According to DFT-PBE, Al<sub>2</sub>GaInSb<sub>4</sub> [Pm] has a calculated E<sub>gap</sub> of 0.2 eV.
At the HSEsol level, rutile SnO<sub>2</sub> shows a calculated E<sub>gap</sub> of 2.7 eV. As measured, SnO2 (P42/mnm) has a band gap of 3.7 eV (n-type).
According to DFT-PBE, the (111) surface of antifluorite Mg2Ge [Fm-3m] (14.8 Å film) has a calculated E<sub>gap</sub> of 0.4 eV. Experiment gives bulk Mg2Ge (Fm-3m) a band gap of 0.55 eV (polycrystal, thermal gap, extrapolated to 0 K).
At the r2SCAN+D3(BJ) level, ScHO<sub>2</sub> [Cmc2<sub>1</sub>] shows a calculated E<sub>gap</sub> of 5.0 eV.
At the DFT (LDA) level, a (111) slab of bcc Fe (slab thickness = 6.5 Å) shows a calculated E<sub>gap</sub> of 0.0 eV. In the lab, bulk Fe (Im-3m) shows a band gap of 0 eV (a metal, no gap).
At the DFT-r2SCAN level, a (110)-oriented slab of Al (~10 Å thick, outermost Al replaced by Cu) shows a calculated E<sub>gap</sub> of 0.0 eV.
According to DFT-PBEsol, a (001) slab of GaYO<sub>3</sub> [C2/m] (slab thickness = 18.1 Å) has a calculated E<sub>gap</sub> of 1.7 eV.
According to DFT-PBEsol, the (100) surface of TaTe4 [P4/mcc] (6.6 Å film) has a calculated E<sub>gap</sub> of 0.0 eV. In the lab, bulk TaTe4 (P4/mcc) shows a band gap of 0 eV (metallic, no gap).
At the DFT-HSE06 level, ZB GaAs shows a calculated E<sub>gap</sub> of 1.3 eV. As measured, it has a band gap of 1.43 eV (zincblende).
According to AM05, a (110) slab of 3C-SiC (slab thickness 20.0 Å, H-passivated) has a calculated E<sub>gap</sub> of 1.4 eV. Measurements on bulk SiC (3C, F-43m) find a band gap of 2.2 eV (298 K).
According to DFT-HSE06, CdHgZn2Se4 [Pm] has a calculated E<sub>gap</sub> of 1.1 eV.
According to DFT-PBE, a (001) slab of BiGa [P4/nmm] (slab thickness = 9.4 Å) has a calculated E<sub>gap</sub> of 0.0 eV.
At the HSE06@PBE level, the (110) surface of ZnO [F-43m] (11.3 Å film) shows a calculated E<sub>gap</sub> of 2.7 eV. Experimentally, bulk ZnO (zinc blende, F-43m) has a band gap of 3.27 eV.
At the optB86b-vdW level, GeCSi<sub>2</sub>O<sub>8</sub> [C2] shows a calculated E<sub>gap</sub> of 4.5 eV.
At the DFT (LDA) level, a (100) slab of Ga<sub>2</sub>InAs<sub>3</sub> [Imm2] (slab thickness = 6.1 Å) shows a calculated E<sub>gap</sub> of 0.2 eV.
According to optB88-vdW, an isolated sheet of TiSSe [P6<sub>3</sub>mc] (thickness of 2 layers) has a calculated E<sub>gap</sub> of 0.0 eV.
According to DFT-HSE06, an isolated sheet of MoWTe<sub>2</sub>S<sub>2</sub> has a calculated E<sub>gap</sub> of 1.8 eV.
According to DFT-r2SCAN, a (100)-oriented slab of Na<sub>2</sub>CsBO<sub>3</sub> (~9 Å thick, outermost O replaced by Se) has a calculated E<sub>gap</sub> of 2.2 eV.
At the HSEsol level, a (110) slab of fluorite-type BaCl<sub>2</sub> (slab thickness = 10.3 Å) shows a calculated E<sub>gap</sub> of 6.0 eV.
According to rev-vdW-DF2, WHfSe4 [Cm] has a calculated E<sub>gap</sub> of 0.0 eV.
At the DFT-PBEsol level, a (11-20) slab of Ga<sub>2</sub>InAsSb<sub>2</sub> [P3m1] (slab thickness = 4.3 Å) shows a calculated E<sub>gap</sub> of 1.1 eV.
According to DFT-PBEsol, a (001) slab of low cristobalite (SiO<sub>2</sub>) (slab thickness = 8.8 Å) has a calculated E<sub>gap</sub> of 3.7 eV. In experiments on bulk SiO2 (phase not stated), the band gap is 9.0 eV (indirect).
At the WC level, NiTiGe [Pnma] shows a calculated E<sub>gap</sub> of 0.0 eV.
At the PBE+D3(BJ) level, a sheet of HfZr2Se6 [P-31m] (2 layers) shows a calculated E<sub>gap</sub> of 0.3 eV.